DFT results

[MACE-MPA-0 (machine-learned potential)] Ba4InNbO8 [C2/m]: G_VRH = 47.28 GPa, VRH Young's modulus = 121.9 GPa, Poisson's ratio (Hill) = 0.289, longitudinal acoustic velocity (polycrystalline average) = 5.120 km s⁻¹, shear sound speed (polycrystalline) = 2.790 km s⁻¹, Debye temperature derived from elastic moduli = 358.4 K
[WC] PbGeBr4 [C2/m] (remark: doubtful): ΔEf = -0.76 eV atom⁻¹
[PBEsol] Ge2SSe, sheet, +1% uniaxial strain along a shortest lattice vector: E_strain = 0.388 meV/atom, σ2D (uniaxial, tensile positive) = 0.380 N/m
[GW (G0W0@PBE)] HfGeO4 [I-4m2], on the lattice of HfSiO4: computed direct gap Eg,dir = 6.705 eV
[r²SCAN+rVV10] AlBN2 [Cmm2, orthorhombic] (remark: doubtful: it includes the strain energy of another functional's geometry): ΔEf = -0.99 eV atom⁻¹
[PBEsol] PbSiBi2 [P3m1] (remark: doubtful): mean density of states in a window of roughly ±0.2 eV centred on EF = 0.285 states/eV per atom
[PBE] LiOsGe2O6 [Fm-3m], on the lattice of LiOsPb2O6: mean density of states in a window of roughly ±0.2 eV centred on EF = 0.332 states/eV per atom
[LDA (VWN)] MgH2 [Pnma] (remark: doubtful: it includes the strain energy of another functional's geometry): relative energy (rutile phase = 0) = 46.70 meV/atom
[r²SCAN+D3(BJ)] Al2Cu [I4/mmm, tetragonal]: mean density of states in a window of roughly ±0.2 eV centred on EF = 0.350 states/eV per atom
[HSE06@PBE] Li16N8Nb2O [R-3, rhombohedral], (0001) biaxial strain, ε = +1.6%: computed band-gap energy = 4.49 eV
[r2SCAN] N6NbTa4V [P-6, hexagonal], 7.5 GPa: relative change in volume ΔV/V0 = -2.305 %
[PBE] InN4ScY2 [R3m, rhombohedral], (0001) biaxial strain, ε = -1.5%: volume = 13.2 Å³ per atom
[PBEsol] NbO4Ru [Cmmm, orthorhombic]: net magnetic moment μ = 0.05 Bohr magnetons per atom
[PBE] CoNiO2 [R-3m, rhombohedral], (11-20) biaxial strain, ε = +2.4%: mean density of states in a window of roughly ±0.2 eV centred on EF = 0.647 states/eV per atom, average Fermi velocity = 1.264 10⁵ m/s, spin polarization near the Fermi level = -99.79 %, maximum atom-resolved spin moment = 2.381 Bohr magnetons, E_strain = 8.289 meV/atom, average in-plane stress (σxx + σyy)/2 (tensile > 0) = 6.234 GPa
[PBE] CdCoK2P2 [Cmce, orthorhombic]: maximum atom-resolved spin moment = 1.530 Bohr magnetons
[PBE] wurtzite AlSb: C33 = 105.5 GPa, C44 = 23.15 GPa, Poisson's ratio (Hill) = 0.260, empirically predicted hardness HV = 4.300 GPa, longitudinal acoustic velocity (polycrystalline average) = 4.621 km s⁻¹, shear sound speed (polycrystalline) = 2.632 km s⁻¹ [expt.: AlSb (F-43m): Poisson's ratio 0.26 (polycrystal, 298 K), Knoop hardness 4 GPa, longitudinal speed of sound 4.85 km/s (298 K), transverse speed of sound 2.84 km/s]
[PBE] MgZnIn4O8 [F-43m]: electron effective mass m* = 0.22 m_0
[rev-vdW-DF2] GaGe2S5Sc [P3m1, trigonal]: volume = 19.9 Å³ per atom
[LDA] α-MoSi2 [I4/mmm, tetragonal] (remark: without LO-TO splitting): highest phonon wavenumber at q = 0 (without LO–TO splitting) = 443 cm⁻¹ [expt.: highest zone-centre phonon 440 cm⁻¹ (Raman scattering)]
[PBE] AuCu3OS [R3m, rhombohedral] (remark: doubtful): K0 = 85 GPa
[rVV10] GeS4Sb2 [R-3m, rhombohedral]: D_calc = 4.514 g/cc, mean nearest-neighbor separation = 2.581 Å, a = 3.553 Å, c-axis lattice parameter = 44.87 Å, average nearest-neighbor distance at the 6-coordinate S site = 2.997 Å
[HSE06@PBE] B1 OZn, (001) biaxial strain, ε = +4.5%: computed band-gap energy = 2.11 eV [expt.: unstrained OZn (P63mc): band gap 3.37 eV (powder, 10 K, photoluminescence)]
[PBEsol] O2Ti [P3_221, trigonal], (0001) biaxial strain, ε = +2.4%: electron effective mass m* = 1.14 m_0 [expt.: unstrained O2Ti (anatase, I41/amd): electron mass 1 m_e (single crystal)]
[PBEsol] InS, sheet: mean nearest-neighbor separation = 2.517 Å, vertical distance between the top and bottom atoms = 5.158 Å, a = 3.842 Å, average nearest-neighbor distance at the 3-coordinate S site = 2.517 Å